orthorhombic LaZr₃ in Pmm2, no. 25 by sX-LDA -> density of states within about 0.2 eV of the Fermi energy 1.093 states/eV per atom, mean magnitude of the group velocity on the Fermi surface 2.982 10⁵ m/s
B2 CoAl in Pm-3m, +2% biaxial strain in the (111) plane by MS-PBEl -> density of states within about 0.2 eV of the Fermi energy 0.440 states/eV per atom, mean magnitude of the group velocity on the Fermi surface 2.736 10⁵ m/s, E_strained − E_unstrained 12.22 meV atom⁻¹, average in-plane stress (tensile positive) 8.415 GPa
rhombohedral V₄W in R-3m, no. 166 by hybrid DFT (HSE06) -> density of states within about 0.2 eV of the Fermi energy 1.065 states/eV per atom
hexagonal Mo₄RuAlN₂ in P-6m2, no. 187 by DFT (LDA) -> density of states within about 0.2 eV of the Fermi energy 0.696 states/eV per atom
rhombohedral NiPt in R-3m, no. 166 by PBEsol+SOC -> density of states within about 0.2 eV of the Fermi energy 1.606 states/eV per atom, maximum atom-resolved spin moment 0.744 Bohr magnetons, largest absolute orbital contribution to an atom's magnetic moment 0.069 Bohr magnetons; vs measured: Ni0.5Pt0.5 (alloy, Fm-3m): ordered moment = 0.28 μB (for Ni, magnetic diffuse neutron scattering)
SnSe in I4/mmm, at 2 GPa by r²SCAN+rVV10 -> density of states within about 0.2 eV of the Fermi energy 0.132 states/eV per atom
tetragonal HfCo₂Cu in P4/mmm, no. 123 by r²SCAN+rVV10 -> density of states within about 0.2 eV of the Fermi energy 0.408 states/eV per atom, mean magnitude of the group velocity on the Fermi surface 3.193 10⁵ m/s, near-E_F spin polarization -86.55 %, maximum atom-resolved spin moment 0.705 Bohr magnetons
MnCo2Pt in P4/mmm by mBEEF -> density of states within about 0.2 eV of the Fermi energy 0.466 states/eV per atom, mean magnitude of the group velocity on the Fermi surface 5.317 10⁵ m/s, near-E_F spin polarization -29.89 %, maximum atom-resolved spin moment 3.846 Bohr magnetons
orthorhombic NbRuMo₄ in Cmm2, no. 35 by DFT-PBEsol -> density of states within about 0.2 eV of the Fermi energy 0.998 states/eV per atom, direction-averaged ω_p 5.772 eV, product of resistivity and electron mean free path, averaged over directions 7.476 10⁻¹⁶ Ω m²
trigonal TaHfMo₄ in P-3m1, no. 164 by AM05 -> density of states within about 0.2 eV of the Fermi energy 0.709 states/eV per atom
monoclinic As₂Te₂Se in P2₁/m, no. 11 by DFT-PBEsol (remark: doubtful) -> density of states within about 0.2 eV of the Fermi energy 0.264 states/eV per atom
cubic Ba₂NiSeO₆ in Fm-3m, no. 225 by DFT (LDA) (remark: not the ground state) -> density of states within about 0.2 eV of the Fermi energy 0.554 states/eV per atom, near-E_F spin polarization -71.45 %, maximum atom-resolved spin moment 1.363 Bohr magnetons
orthorhombic HfAl₅ in Cmmm, no. 65 by WC+SOC -> density of states within about 0.2 eV of the Fermi energy 0.530 states/eV per atom
TaS2 in P-3m1, on the lattice of TaSe2 by r²SCAN+D3(BJ) -> density of states within about 0.2 eV of the Fermi energy 0.613 states/eV per atom, mean magnitude of the group velocity on the Fermi surface 4.747 10⁵ m/s
monoclinic AuInS₄ in C2/m, no. 12 by HSEsol+SOC -> density of states within about 0.2 eV of the Fermi energy 0.191 states/eV per atom
tetragonal Au₃InAl₂ in P4/mmm, no. 123 by HSE12s -> density of states within about 0.2 eV of the Fermi energy 0.322 states/eV per atom